Simulation summary

| formula | space group | system | functional | remark | result | observed |
|---|---|---|---|---|---|---|
| monoclinic In₂SSeTe | Cm | - | r²SCAN+D3(BJ) | - | density of states within about 0.2 eV of the Fermi energy 0.258 states/eV per atom | - |
| tetragonal intermetallic Pt₂Ni₃Al₅ | P4/mmm | (101) slab, 5.8-Å-thick slab | GGA-PBEsol | - | surface energy 2.17 J/m^2 | - |
| rhombohedral Ga₄NP₃ | R3m | Si atom occupying a P lattice site (Si(P)) (site 2 of 3), 1-in-12 replacement | r²SCAN | doubtful: the moment doesn't fit the electron count, so bands are partly filled on this k-mesh | total spin moment per cell 0.631 Bohr magnetons; largest on-site spin moment 0.104 Bohr magnetons | - |
| monoclinic yttrium zinc oxide Y₂ZnO₄ | C2/m | Cd atom occupying a Zn lattice site (Cd(Zn)), 1-in-4 replacement | r²SCAN+D3(BJ) | - | calculated largest gap near EF 3.123 eV; calculated HOMO-LUMO gap 3.123 eV | - |
| orthorhombic intermetallic Sr₃Mg₉Zn₂ | Immm | neutral Sr vacancy (V(Sr)) (17-fold site), supercell size: 42 atoms | HSE12s | - | density of states within about 0.4 eV of the Fermi energy 0.473 states/eV per atom | - |
| cubic intermetallic PtCu₂Al | F4̄3m | (110) slab, 4.2-Å-thick slab | WC | - | calculated E_gap 0.00 eV | - |
| tetragonal lead chromium oxide PbCrO₄ | I4₁/a | - | HSE | - | calculated E_gap 2.89 eV | PbCrO4 (monazite, monoclinic P21/n, P21/c): band gap 2.3 eV (optical absorption) |
| orthorhombic lanthanum copper hafnium nitride LaCuHf₂N₄ | Cmcm | Y atom occupying a La lattice site (Y(La)), 1-in-6 replacement | HSE | doubtful: it includes the strain energy of another functional's geometry | energy of substitution -0.05 eV | - |
| SrAgBi | P63mc | - | GGA-PBEsol | doubtful: the gap is so narrow that the bands may be crossed or inverted | calculated direct gap Eg,dir 0.016 eV | - |
| orthorhombic ordered Ba₀.₅Sr₀.₅Al | Cmcm | (110) slab, 8.8-Å-thick slab | HSEsol | - | E_vac − EF 2.80 eV | - |
| Pt3Al | I4/mcm | Na substituting for Al, 1 in 8 | HSE | - | density of states within about 0.4 eV of the Fermi energy 0.501 states/eV per atom | - |
| orthorhombic hafnium titanium nitride Hf₂TiN | Immm | (010) slab, 10.2-Å-thick slab | HSE | - | calculated E_gap 0.00 eV | - |
| hexagonal intermetallic La₃Pt₂NiSn₃ | P6̄2m | - | GGA-PBEsol | - | density of states within about 0.2 eV of the Fermi energy 0.367 states/eV per atom; arithmetic mean of the Voigt and Reuss shear moduli 47.60 GPa; Hill Young's modulus EH 123.2 GPa; elastic stiffness constant C11 155.5 GPa; elastic stiffness constant C12 59.25 GPa; elastic stiffness constant C13 78.70 GPa | - |
| trigonal V₂FeAg₂KO₈ | P3̄ | neutral antisite K on the Ag sublattice (K(Ag)), supercell size: 42 atoms | HSE | not the ground state | calculated largest gap near EF 3.146 eV; calculated HOMO-LUMO gap 3.146 eV; total spin moment per cell 15 Bohr magnetons; largest on-site spin moment 4.178 Bohr magnetons | - |
| trigonal Zn₅HgS₅Se | P3m1 | Cl atom occupying a S lattice site (Cl(S)) (site 5 of 5), 1-in-20 replacement | r²SCAN | - | a-axis length 3.904 angstrom; c-axis length 19.45 angstrom; average distance from the dopant site to its 4 nearest neighbors 2.582 angstrom; ΔV_atom/V_atom 1.488 % | - |
| tetragonal zinc gallium oxide ZnGa₅O₈ | I4̄m2 | neutral O vacancy (V(O)) (next to 4 Ga), supercell size: 28 atoms | HSE | - | density of states within about 0.4 eV of the Fermi energy 0.010 states/eV per atom | - |
| scheelite-type LuVO4 | I41/a | Pb substituting for V, 1 in 4 | mBEEF | - | total spin moment per cell 1 Bohr magnetons; largest on-site spin moment 0.173 Bohr magnetons | - |
| tetragonal Bi₂O₂Se | I4/mmm | Ru atom occupying a Bi lattice site (Ru(Bi)), 10% Ru-doped | GGA-PBEsol | - | total spin moment per cell 1 Bohr magnetons; largest on-site spin moment 0.656 Bohr magnetons | - |
| Ge2TeS2 | Cc | neutral S-on-Te antisite, 30-atom cell, from the pure elements | r²SCAN | - | energy of formation -0.53 eV | - |
| orthorhombic La₅Si₃O | Fmmm | S atom occupying an O lattice site (S(O)), 1-in-4 replacement | HSE | doubtful: the cells may differ in a second way, such as a distortion that only some of them made, so their differences needn't come from the stated change | density of states within about 0.4 eV of the Fermi energy 0.627 states/eV per atom | - |
| monoclinic scandium vanadium carbide Sc₂VC₂ | C2/c | - | MACE-MPA-0 (machine-learned potential) | - | heat of formation -0.58 eV atom⁻¹ | - |
| tetragonal cesium rubidium telluride CsRbTe | P4/nmm | neutral antisite Rb on the Cs sublattice (Rb(Cs)), supercell size: 24 atoms | GGA-PBEsol | - | calculated largest gap near EF 1.845 eV; calculated HOMO-LUMO gap 1.845 eV | - |
| trigonal tantalum chromium phosphide TaCrP | P31m | neutral interstitial O (Oᵢ), 27-atom simulation cell, with respect to the elemental phases | GGA-PBEsol | - | energy of formation -0.78 eV | - |
| rhombohedral SnAg₂GeBr₆ | R3 | neutral Ge vacancy (V(Ge)), 40-atom simulation cell, with respect to the elemental phases | BLYP | - | energy of formation 2.05 eV | - |
| monoclinic Zn₇HgSeTe₇ | Pm | Bi atom occupying a Te lattice site (Bi(Te)) (site 3 of 7), 1-in-14 replacement | SevenNet-0 (machine-learned potential) | - | energy of substitution 0.99 eV | - |
| Ti3FeN | Cmcm | S substituting for N, 1 in 6 | HSE | - | density of states within about 0.4 eV of the Fermi energy 0.367 states/eV per atom | - |
| Nb3Mo5 | Im-3m | neutral Mo-on-Nb antisite, 32-atom cell | HISS | - | density of states within about 0.4 eV of the Fermi energy 0.469 states/eV per atom | - |
| hexagonal AlMn₄C₂As | P6̄m2 | - | PBEsol+DMFT | - | largest screened d-shell local moment in the paramagnetic phase 1.270 Bohr magnetons; maximum short-time (τ = 0) d-shell moment 2.240 Bohr magnetons; mass enhancement m*/m 2.893 | - |
| orthorhombic intermetallic ZrAg₄ | Immm | (001) slab, 7.3-Å-thick slab | SCAN+rVV10 | doubtful: it includes the strain energy of another functional's geometry | surface energy 1.17 J/m^2 | - |
| rhombohedral tantalum niobium carbide TaNb₅C₃ | R3 | neutral antisite Nb on the Ta sublattice (Nb(Ta)), 36-atom simulation cell, with respect to the elemental phases | r²SCAN+SOC | - | energy of formation 0.18 eV | - |
| Ti7CuAl6 | P2/m | Mo substituting for Ti (site 2 of 4), 1 in 14 | DFT-LDA | - | density of states within about 0.4 eV of the Fermi energy 0.889 states/eV per atom | - |
| ScRhCoIn | F-43m | - | DFT-LDA | doubtful: it includes the strain energy of another functional's geometry | heat of formation -0.57 eV atom⁻¹ | - |